Simulation summary

| crystal | space group | case | theory | remark | result | lab value |
|---|---|---|---|---|---|---|
| ScYAl2N4 | P4mm | - | PBEsol | - | lowest zone-center optical phonon frequency (negative if imaginary) -196.1 cm-1 | - |
| L12 TiRh₃ | - | - | r2SCAN | - | resistivity ρ at 300 K 12.4 micro-ohm cm | - |
| 2H-SnS2 | P-3m1 | +2% biaxial strain in the (0001) plane | optB86b-vdW | - | cell volume per atom 23.4 A^3/atom | - |
| Ir | - | (001)-plane biaxial strain: +3% | PBE | - | D(E) averaged from about 0.2 eV below to about 0.2 eV above EF 1.026 states/eV per atom; average band velocity magnitude at EF 7.164 10⁵ m/s; direction-averaged Drude plasma frequency 10.16 eV; unscreened plasma energy in the basal plane 10.29 eV; unscreened plasma frequency along c 9.902 eV; (ρλ)_avg over directions 3.779 10⁻¹⁶ Ω m² | Ir (Fm-3m): product of resistivity and mean free path 3.8 10⁻¹⁶ Ω m² (film, 295 K, by Fuchs' model, Fuchs-Sondheimer fit of resistivity against thickness) |
| AlBNP | P3m1 | +1% uniaxial strain along [11-20] | PBEsol | - | isotropic Poisson ratio (VRH) 0.221; longitudinal sound velocity vl (polycrystalline) 10.33 km s⁻¹; transverse sound velocity vt of the polycrystalline aggregate 6.185 km s⁻¹; Debye temperature (elastic) 902.7 K | - |
| AlB2-type VB2 | P6/mmm | - | r2SCAN | - | formation energy -0.78 eV/atom | formation enthalpy -212 kJ/mol (at 298 K, by solute-solvent drop calorimetry) |
| RhCuAl₂ | P4/mmm | - | MACE-MPA-0 (machine-learned potential) | without LO-TO splitting | ω_max(Γ) 333 cm-1 | - |
| Mg₂AgAu | P4/mmm | - | PET-OMAD-S (machine-learned potential) | - | Debye temperature (elastic) 244.0 K | - |
| L12 ScPt₃ | Pm3̄m | - | LDA | - | cell volume per atom 15.1 A^3/atom | volume 15.45 Å³/atom (diffraction) |
| GaBP₂ | P3m1 | +2% biaxial strain parallel to (0001), zero out-of-plane strain | r2SCAN | - | calculated E_gap 0.71 eV | - |
| B1 LiCl | - | at 6 GPa | PBE | - | direction-averaged hole mass mh (harmonic mean) 1.198 m_0 | - |
| pyrite-type RuS₂ | - | - | PBEsol | - | bulk modulus 197 GPa | - |
| antifluorite Na₂S | Fm3̄m | (110)-plane biaxial strain: -3% | PBEsol | - | longitudinal sound velocity vl (polycrystalline) 5.539 km s⁻¹; transverse sound velocity vt of the polycrystalline aggregate 3.108 km s⁻¹; Debye temperature (elastic) 367.8 K | - |
| InBP₂ | P3m1 | - | PET-OMAD-S (machine-learned potential) | - | formation energy 0.13 eV/atom | - |
| BaGeF₆ | R3̄m | - | r2SCAN | - | single-crystal elastic constant C33 130.8 GPa; single-crystal elastic constant C44 19.18 GPa; isotropic Poisson ratio (VRH) 0.298; longitudinal sound velocity vl (polycrystalline) 4.510 km s⁻¹; transverse sound velocity vt of the polycrystalline aggregate 2.418 km s⁻¹; Debye temperature (elastic) 335.4 K | - |
| hexagonal close-packed Re | - | +2.4% biaxial strain parallel to (0001), zero out-of-plane strain | PET-MAD-S 1.6 (machine-learned potential) | - | E_strained − E_unstrained 30.48 meV per atom; direction-averaged in-plane stress σip (positive for tension) 13.76 GPa | - |